CuBi2 (I4/mcm), (101) surface, 6.6 Å film
functional: PBE
remark: doubtful
electronic DOS in a window of about ±0.2 eV centered on the Fermi energy: 0.337 states/eV per atom

ordered Sn0.25Ge0.75 (P63mc), Ga_Ge defect (next to 3 Ge and 1 Sn), 4.17% Ga
functional: r2SCAN
electronic DOS in a window of about ±0.4 eV centered on the Fermi energy: 0.119 states/eV per atom

ordered Mg0.5Zn0.5Se (P3m1), V_Mg^0 defect (site 3 of 3), 36-atom cell, from the pure elements
functional: PBE
defect formation energy: 4.88 eV

In2YAlN4 (P3m1), V_N^0 defect (next to 1 Al), under +1.5% of biaxial strain in the (0001) plane (on the ordered crystal's own axes), 32-atom cell, from the pure elements
functional: PBE
defect formation energy: 3.41 eV

α-Sr2VO4 (I4/mmm)
functional: MACE-MPA-0 (machine-learned potential)
cell volume per atom: 13.7 Å3/atom
measured: volume = 13.22 Å³/atom (diffraction)

GaAl2PAs2 (Imm2), (010) facet, 18.0 Å film
functional: LAK
remark: doubtful: it includes the strain energy of another functional's geometry
surface energy σ: 0.92 J/m^2

TaSnS2Se2 (Pm), Cl_Se defect (next to 2 Sn and 1 Ta), 1 in 8
functional: LDA
electronic DOS in a window of about ±0.4 eV centered on the Fermi energy: 0.306 states/eV per atom

Ce2NAs (R-3m)
functional: PET-OMat-S (machine-learned potential)
incompressibility: 97 GPa

Fe4Ni (Fmmm), (010) facet, 6.0 Å film
functional: PBE
E_vac − EF: 4.78 eV

ZrSiC2 (P63mc), (11-20) facet, 8.2 Å film
functional: PBE0@PBE
E_vac − E_VBM: 4.38 eV

VPtSSe3 (Pm), two-dimensional crystal, 2 layers
functional: LDA
electronic DOS in a window of about ±0.2 eV centered on the Fermi energy: 0.500 states/eV per atom
near-EF spin polarization: 49.45 %
largest local magnetic moment (spin contribution): 0.848 Bohr magnetons

Sn2SeO3 (R-3m), P_Se defect, 1 in 4
functional: HSE06
calculated energy gap between occupied and unoccupied states: 1.131 eV
net magnetic moment of the simulation cell (spin only): 1 Bohr magnetons
largest local magnetic moment (spin contribution): 0.337 Bohr magnetons

Li2AgIn2 (R3m)
functional: revPBE
electronic DOS in a window of about ±0.4 eV centered on the Fermi energy: 0.224 states/eV per atom

Ge3C5 (P-43m)
functional: PBE+SOC
average electron effective mass: 0.34 m₀

Hg3Zn2SeTe4 (Cm), Cu_i^0 defect, 30-atom cell, from the pure elements
functional: PBEsol
defect formation energy: 1.42 eV

ScGaMgO4 (R3m), (11-20) facet, 8.3 Å film
functional: PBE
E_vac − E_VBM: 5.76 eV

Cs2NbSbO6 (Fm-3m)
functional: PBEsol
arithmetic mean of the Voigt and Reuss shear moduli: 114.9 GPa
Hill-averaged Young's modulus: 278.7 GPa
highest phonon frequency at q = 0 for the cell used in the calculation: 701.0 cm-1
Hill-averaged Poisson ratio: 0.213
longitudinal sound velocity vl (polycrystalline): 6.742 km s⁻¹
vt (polycrystal): 4.071 km s⁻¹

4H-Ag, (0001) facet, 11.7 Å film
functional: LDA
remark: doubtful: the k-mesh, or the interpolation on it, may be too coarse
E_vac − EF: 4.87 eV
measured: Ag (Fm-3m): work function = 4.74 eV

ordered Hf0.5Zr0.5N (P4/mmm), under +1% of biaxial strain in the (001) plane
functional: r2SCAN
electronic DOS in a window of about ±0.4 eV centered on the Fermi energy: 0.302 states/eV per atom

HfTaSe4 (P2/m)
functional: optB88-vdW
remark: doubtful: it includes the strain energy of another functional's geometry
E_f: -1.08 eV per atom

C11b HfPd2, under +2.4% of biaxial strain in the (001) plane
functional: r2SCAN
electronic DOS in a window of about ±0.4 eV centered on the Fermi energy: 0.507 states/eV per atom

HfGeZrTiO8 (C2), neutral Cu interstitial, 24-atom cell, from the pure elements
functional: r2SCAN
defect formation energy: 4.75 eV

PdSe2 (Pa-3), (111) facet, 7.2 Å film
functional: PBE
electronic DOS in a window of about ±0.2 eV centered on the Fermi energy: 0.676 states/eV per atom

In2Ge2O7 (Fd-3m), neutral In vacancy, 44-atom cell, from the pure elements
functional: r2SCAN+rVV10
remark: doubtful: it includes the strain energy of another functional's geometry
defect formation energy: 9.18 eV

ordered In0.75Al0.25P (Cm), (010) facet, 10.3 Å film
functional: HSE06@PBE
calculated bandgap energy: 1.80 eV
measured: In0.75Al0.25P (alloy, P63mc): band gap = 2.05 eV (nanostructure, 300 K, cathodoluminescence)

Bi4Sb4Se5STe6 (Pm)
functional: LDA
remark: doubtful: it includes the strain energy of another functional's geometry
ΔE_mix vs. R3m Bi2Sb2S3Te3 and R3m Bi2Sb2Se3Te3: 4.059 meV atom⁻¹

B2NP (P3m1), (11-20) facet, 8.6 Å film
functional: PBE
remark: doubtful: it includes the strain energy of another functional's geometry
surface energy σ: -0.21 J/m^2

TiSnO4 (I-4m2), (100) facet, 3.8 Å film
functional: HSE03
calculated minimum direct energy gap: 4.598 eV

Ta2MoCo9 (R-3m), (0001) facet, 6.1 Å film
functional: r2SCAN
electronic DOS in a window of about ±0.2 eV centered on the Fermi energy: 1.191 states/eV per atom

SnGeO4 (Cmmm), (010) surface, 13.3 Å film
functional: PBE+D3
remark: doubtful: it includes the strain energy of another functional's geometry
surface energy σ: 1.22 J/m^2

WP2 (C2/m), (100) facet, 11.1 Å film
functional: PBEsol
average nearest-neighbor distance: 2.401 Å
slab thickness between the outermost nuclei: 9.402 Å
shortest interatomic distance d_min: 2.232 Å

Ti2CoNiSi2 (Pmn21), (100) facet, 5.5 Å film
functional: PBE
electronic DOS in a window of about ±0.2 eV centered on the Fermi energy: 1.024 states/eV per atom